Simulation summary

According to HSE06, an Au_Zn center in Zn2Mg2CsAs3 (Pmmm, #47) (site fraction 1/8) has a computed widest gap near the Fermi level of 1.398 eV and a computed gap between filled and empty levels of 0.000 eV.
According to HISS, Mn substituting for Ti in LiNbO3-type MgTiO3 (R3c) (1 in 8) has a computed widest gap near the Fermi level of 4.614 eV, a computed gap between filled and empty levels of 4.614 eV, a net spin moment of the cell of 3 μB and a largest spin moment on one atom of 2.743 μB. In the lab, undoped MgTiO3 (R-3) shows a band gap of 3.7 eV (298 K).
At the DD-RSH-CAM level, a V_B⁰ center (3-fold site) in CaB2O4 (P1, #1) (calculated in a cell of 28 atoms) shows a computed widest gap near the Fermi level of 7.060 eV, a computed gap between filled and empty levels of 7.060 eV, a net spin moment of the cell of 1 μB and a largest spin moment on one atom of 0.779 μB.
At the HSE06 level, a Br_S center (next to 3 Cu and 1 Si) in Cu2SiS3 (Cmc21, #36) (site fraction 1/18) shows a computed widest gap near the Fermi level of 0.956 eV, a computed gap between filled and empty levels of 0.956 eV, a net spin moment of the cell of 1 μB and a largest spin moment on one atom of 0.202 μB. In the lab, undoped Cu2SiS3 (phase not stated) shows a band gap of 2.56 eV.
According to PBEsol+D3, LaO2 (Immm, #71) has a computed widest gap near the Fermi level of 2.783 eV and a computed gap between filled and empty levels of 2.783 eV.
According to HSE06, Mg2Cd2ZnS5 (Imm2) has a computed widest gap near the Fermi level of 3.076 eV and a computed gap between filled and empty levels of 3.076 eV.
At the HSE06 level, a V_Cd⁰ center (site 1 of 4) in Cd7S5Se2 (I-4m2, #119) (calculated in a cell of 28 atoms) (remark: doubtful: the moment doesn't fit the electron count, so bands are partly filled on this k-mesh) shows a computed widest gap near the Fermi level of 1.274 eV, a computed gap between filled and empty levels of 0.000 eV, a net spin moment of the cell of 1.25 μB and a largest spin moment on one atom of 0.335 μB.
According to HSE06, a neutral I vacancy (3-fold site) in Zn3PBrI2 (Pm) (28-atom cell) has a computed widest gap near the Fermi level of 1.057 eV, a computed gap between filled and empty levels of 1.057 eV, a net spin moment of the cell of 1 μB and a largest spin moment on one atom of 0.091 μB.
According to DD-r2SCANH, Ba2SiSe5 (Cm) has a computed widest gap near the Fermi level of 2.452 eV and a computed gap between filled and empty levels of 2.452 eV.
At the PBE0 level, Te3Se8IO3 (P1) (middle pair) shows a computed widest gap near the Fermi level of 2.313 eV and a computed gap between filled and empty levels of 2.313 eV.
At the HSE06 level, As substituting for Te (site 4 of 8) in Mg3Cd5Te8 (Pm) (1 in 16) shows a computed widest gap near the Fermi level of 1.880 eV and a computed gap between filled and empty levels of 0.000 eV.
According to B3LYP, an O_i⁰ center in RaB2PbO6 (R-3, #148) (calculated in a cell of 40 atoms) (remark: doubtful) has a computed widest gap near the Fermi level of 1.973 eV.
According to HSE06, a neutral Ga-on-Al antisite (site 2 of 2) in GaAl2N3 (C2/m) (48-atom cell) has a computed widest gap near the Fermi level of 4.114 eV and a computed gap between filled and empty levels of 4.114 eV. Measurements on GaAl2N3 (alloy, P63mc) find a band gap of 4.87 eV (film, optical transmittance and reflectance).
According to DSH, ordered CdGe0.5Si0.5P2 (I-4, #82) (remark: doubtful: the step to a band edge, which was taken from another method's bands, may not hold here) has a computed widest gap near the Fermi level of 2.063 eV and a computed gap between filled and empty levels of 2.063 eV.
At the DD-r2SCANH level, TiBaAs2O8 (P-3, #147) shows a computed widest gap near the Fermi level of 5.914 eV and a computed gap between filled and empty levels of 5.914 eV.
At the HSE06 level, Sr3SeTe2 (C2/m, #12) shows a computed widest gap near the Fermi level of 2.538 eV and a computed gap between filled and empty levels of 2.538 eV.
At the DD-RSH-CAM level, a Pb_Na center in AuNa2RbO2 (Pnnm, #58) (site fraction 1/16) shows a computed widest gap near the Fermi level of 2.135 eV, a computed gap between filled and empty levels of 2.091 eV, a net spin moment of the cell of 1 μB and a largest spin moment on one atom of 0.236 μB.
At the r2SCANh level, Zn2MnO3 (Cc, #9) shows a computed widest gap near the Fermi level of 1.415 eV, a computed gap between filled and empty levels of 1.415 eV and a largest spin moment on one atom of 4.182 μB.
At the DD-RSH-CAM level, LN-type TiZnO3 shows a computed widest gap near the Fermi level of 5.888 eV and a computed gap between filled and empty levels of 5.888 eV. In the lab, TiZnO3 (R-3) shows a band gap of 3.06 eV.
According to GW (G₀W₀@r2SCAN), In substituting for Tl in Rb2NaTlF6 (Fm-3m) (1 in 4) has a computed widest gap near the Fermi level of 7.574 eV and a computed gap between filled and empty levels of 7.574 eV.
At the DD-RSH-CAM level, a Si_Ge center in thortveitite-type In2Ge2O7 (C2/m, #12) (site fraction 1/6) shows a computed widest gap near the Fermi level of 5.695 eV and a computed gap between filled and empty levels of 5.695 eV. In experiments on undoped In2Ge2O7 (C2/m), the band gap is 4.43 eV.
At the HSE06 level, a Se_S center (site 1 of 2) in AgAuS4 (P2/c, #13) (site fraction 1/16) shows a computed widest gap near the Fermi level of 1.030 eV and a computed gap between filled and empty levels of 1.030 eV.
At the LDA level, a W_Mo center in H2MoO3Cl2 (Pmn21, #31) (site fraction 1/4) shows a computed widest gap near the Fermi level of 2.152 eV and a computed gap between filled and empty levels of 2.152 eV.
According to r2SCANh, a neutral Ga-on-In antisite in In2Ga2Al3Sb7 (Imm2) (28-atom cell) has a computed widest gap near the Fermi level of 1.212 eV and a computed gap between filled and empty levels of 1.212 eV.